First-principles data

Ge5Si9C2 (Cm), Pb substituting for Si (site 6 of 9), 1 in 27 | r2SCAN | unit-cell parameter a 6.516 Å | lattice parameter b 3.762 Å | c 24.74 Å | average distance from the dopant site to its 4 nearest neighbors 2.551 Å | relative change in mean atomic volume 1.692 %
(100)-oriented orthorhombic cobalt monogermanide surface (#62), 10.7 Å thick film | PBEsol+DMFT | calculated band gap 0.00 eV [expt.: bulk CoGe (P213): band gap = 0 eV (metallic, no gap)]
tetragonal BaLaFeO4 (#107) | HISS | magnetization M 0.71 μ_B/atom
BaSi6 (Cmcm), neutral Si interstitial, 28-atom cell | HSE06 | density of states within about 0.4 eV of the Fermi energy 0.276 states/eV per atom
tetragonal Bi7SbO4S8 (#107) | rev-vdW-DF2 | ΔHf -0.80 eV per atom
trigonal BaSrCu2Si2 (#164) | PBEsol | calculated band gap 0.00 eV
rhombohedral SrAu6Si (#166) | PBEsol | C33 124.2 GPa | C44 0.63 GPa | Poisson's ratio (Voigt–Reuss–Hill average) 0.448
Hf4NiGe (I422), neutral Ge-on-Ni antisite, 24-atom cell, from the pure elements | HSE06 (remark: doubtful: it includes the strain energy of another functional's geometry) | ΔEf -1.57 eV
trigonal RaAs2O6 (#162) | HISS (remark: doubtful) | hole effective mass (harmonic mean over directions) 1.230 m_0
RbAgZnSe2 (C2/m), Ni substituting for Ag, 1 in 6 | PBEsol | net spin magnetisation per cell 1 Bohr magnetons | maximum local spin moment 0.671 Bohr magnetons
monoclinic UFe8Al4 (#12), neutral Al antisite on the Fe site (site 2 of 2), 26-atom supercell, elemental reference states | r2SCAN (remark: doubtful: it includes the strain energy of another functional's geometry) | ΔEf -1.33 eV
cubic tantalum monoboride (#225) | PET-OMat-S (machine-learned potential) | mean atomic volume 12.1 Å³ per atom [expt.: TaB (Cmcm): volume = 11.21 Å³/atom (diffraction)]